Simulation summary

| crystal | space group | case | experimental value | method | average volume per atom [Å^3/atom] |
|---|---|---|---|---|---|
| Cs₂FeCdC₆N₆ | Fm3̄m, cubic | biaxially strained by -1.2% in the (001) plane | - | SevenNet-0 (machine-learned potential) | 19.4 |
| BiSbI | Cm, monoclinic | - | - | PET-OMAD-S+D3(BJ) (machine-learned potential) | 31.3 |
| Y₆ScInN₈ | R3̄m, rhombohedral | biaxially strained by -1% in the (101̄0) plane | - | PET-OMat-S (machine-learned potential) | 13.9 |
| In₃AsSb₂ | P3m1, trigonal | - | - | GGA-PBE | 34.2 |
| BO₂N | Pmm2, orthorhombic | - | - | AM05 | 9.6 |
| WRuO4 | Cmmm | +1% biaxial strain in the (010) plane | - | PET-MAD-S 1.6 (machine-learned potential) | 11.1 |
| Ag3BO3 | R32 | +1.2% uniaxial strain along [0001] | unstrained Ag3BO3 (R32): volume = 13.59 Å³/atom (diffraction) | PET-OMat-S (machine-learned potential) | 14.0 |
| Al₄PSb₃ | Pmm2, orthorhombic | biaxially strained by +1% in the (001) plane | - | GGA-PBE | 27.9 |
| zinc-blende SiC | - | - | volume = 10.35 Å³/atom (diffraction) | PW91 | 10.7 |
| In7AlAs8 | Pmm2 | +4.5% biaxial strain in the (001) plane | - | r²SCAN | 28.8 |
| Au₂AgSn | P6̄m2, hexagonal | biaxially strained by -0.8% in the (0001) plane | - | BLYP | 24.4 |
| RuNiAl₂ | Fm3̄m, cubic | - | - | MS2 | 12.5 |